DFT results

| Compound | Space group | System | experiment | Theory | Remark | Result |
|---|---|---|---|---|---|---|
| Co3Si | I4/mcm | - | - | SevenNet-0 (machine-learned potential) | doubtful | volume 10.6 Å^3/atom |
| CuAg3O4 | Fmmm | - | - | SevenNet-0 (machine-learned potential) | - | formation energy per atom -0.26 eV/atom |
| CsRbK2OI2 | I4mm | neutral Cs-on-Rb antisite, 35-atom cell, from the pure elements | - | HSE06 | doubtful: it includes the strain energy of another functional's geometry | E_f -0.09 eV |
| WB2 | R-3m | (11-20) facet, d_slab = 9.0 Å | bulk WB2 (P63/mmc): band gap = 0 eV (metallic, no gap) | vdW-DF3-opt2 | - | calculated energy band gap 0.00 eV |
| Ru2Ni3Al5 | Cmmm | (100) facet, d_slab = 8.1 Å | - | GAM | - | vacuum work function 4.71 eV |
| Hf3ZrFe4 | P4/mmm | (110) facet, d_slab = 4.4 Å | - | PBEsol | doubtful | density of electronic states g(E) within roughly 0.2 eV on either side of the Fermi level 1.440 states/eV per atom |
| SrRh2SiAs | I4mm | - | - | SevenNet-0 (machine-learned potential) | - | lowest q = 0 optical phonon frequency ν_opt (minus sign if imaginary) 73.21 cm^-1 |
| Sr2Pd4PSb3 | P-4m2 | Sn replacing Sb (SnSb) (4-fold site), 1/12 substitution | - | PBEsol | - | ΔE_sub 0.15 eV |